| formula | space group | case | method | remark | result | expt. |
|---|---|---|---|---|---|---|
| ordered Si0.5Ge0.5 | Pnnm, #58 | - | DFT-HSE06 | - | calculated minimum direct energy gap 1.074 eV | - |
| TiGeO4 | Cmmm, #65 | uniaxial strain ∥ [001]: -0.75% | rigid-ion Morse (force field) | - | strain-induced change in total energy 0.742 meV/atom; applied uniaxial stress (σ > 0 for tension) -3.206 GPa | - |
| Rb3AuSeS | R3c, #161 | - | DFT-r2SCAN | - | effective mass of electrons 0.45 m0 | - |
| trigonal Se | - | uniaxial strain ∥ [0001]: +2% | PET-MAD-S 1.6+D3(BJ) (machine-learned potential) | - | volume 27 Å³/atom | unstrained Se (P3121): volume = 26.10 Å³/atom (diffraction) |
| TiNiGe | Pnma | - | PET-OMAD-S (machine-learned potential) | - | bulk modulus 161 GPa | - |
| TlGaO2Cl2 | C2/c, #15 | - | HSE06+D3(BJ) | doubtful | directionally averaged hole effective mass (harmonic mean) 1.635 m0 | - |
| MgIn2SeS2Te | P1 | - | DFT-HSE06 | - | calculated minimum direct energy gap 2.202 eV | - |
| LaLu4AgS8 | R3m, #160 | - | DFT-r2SCAN | - | effective mass of electrons 0.54 m0 | - |
| Mo | Im-3m | +3% uniaxial strain along [001] | DFT-r2SCAN | - | electronic density of states near the Fermi level (within about 0.2 eV) 0.586 states/eV per atom; Fermi-surface average of v_F 8.093 10⁵ m/s; isotropically averaged Drude plasma energy 8.517 eV; ab-plane unscreened plasma frequency 8.541 eV; ħω_p,c 8.466 eV; directionally averaged resistivity–mean free path product 6.312 10⁻¹⁶ Ω m² | Mo (Im-3m): product of resistivity and mean free path = 7.7 10⁻¹⁶ Ω m² (film, 295 K, by Fuchs' model, Fuchs-Sondheimer fit of resistivity against thickness); unstrained Mo (Im-3m): plasma energy = 7.5 eV, plasma energy = 7.46 eV (Drude fit by eye to infrared optical constants) |
| ordered Mg0.5Zn1.5Ag | P6/mmm, #191 | keeping the MgPd2Zn3 lattice | OFR2 | - | electronic density of states near the Fermi level (within about 0.2 eV) 0.272 states/eV per atom | - |
| ordered In0.25Ga0.75Te0.75Se0.25 | P3m1, #156 | +1.5% (0001) biaxial strain, out-of-plane dimension fixed | DFT (LDA) | doubtful: the gap is so narrow that the bands may be crossed or inverted | calculated energy gap 0.1 eV | - |
| SrGa2SiN4 | I-42m, #121 | keeping the CaGa2SiN4 lattice | TASK | - | calculated energy gap 2.6 eV | - |